Computed values

monoclinic AgCNS, at 8 GPa | HLE17 | calculated electronic band gap 2.83 eV; vs lab value: AgCNS (C2/c): band gap = 3.4 eV (powder, nanostructure, diffuse reflectance)
BaSr3Zn4O8 (Pm) | r²SCAN | average ε∞ 3.943 | mean long-wavelength refractive index 1.986
BaPdZnAs₂ (I-4m2) | MS-B86bl | density of states within about 0.2 eV of the Fermi energy 0.481 states/eV per atom
BaMgAg (I4/mmm) | HSE | density of states within about 0.2 eV of the Fermi energy 0.588 states/eV per atom
Li₂TlAlSe₄ (I-4), -3% biaxial strain in the (001) plane, other dimensions held | r²SCAN | total (electronic + ionic) dielectric constant 9.6
Lu₂TiNbGe₂ (P-4m2) | HSE | calculated electronic band gap 0.00 eV
TiRhAl₆ (P4/mmm) | HISS | lowest ω_opt(Γ) (< 0 if imaginary) 70.48 cm-1
NaCaLaBr₆ (P3) | HSE | lowest ω_opt(Γ) (< 0 if imaginary) 50.03 cm-1
Cu₂IrHg (P4/mmm) | r²SCAN+SOC | cell volume per atom 14.2 A^3/atom
Mg₃Y₆Al₂In (Immm), +1.5% shear strain between [010] and [001] | GGA-PBEsol | density of states within about 0.4 eV of the Fermi energy 0.631 states/eV per atom | energy relative to the unstrained structure 1.059 meV atom⁻¹ | τ 0.913 GPa
TlCu3O2 (P2), at 5 GPa | GGA-PBEsol (remark: without LO-TO splitting) | maximum zone-center phonon frequency (no LO-TO splitting) 709 cm-1
BaCaPtO₃ (C2/m) | MACE-MPA-0 (machine-learned potential) | compression modulus 98 GPa
alpha-CdSO₄ (Pmn2₁), at 2 GPa | LDA | calculated electronic band gap 3.60 eV
ZrTiC (C2/m) | HSE | cell volume per atom 15.1 A^3/atom
La2FeZnO6 (R-3) | r²SCAN (remark: doubtful; without LO-TO splitting) | maximum zone-center phonon frequency (no LO-TO splitting) 643 cm-1
BaSrCd₂Zn₂ (P-3m1), on the lattice of BaSrAg2Zn2 | r²SCAN | mean NN distance 2.941 Å | Cd-site bond length averaged over the 3 nearest neighbours 2.676 Å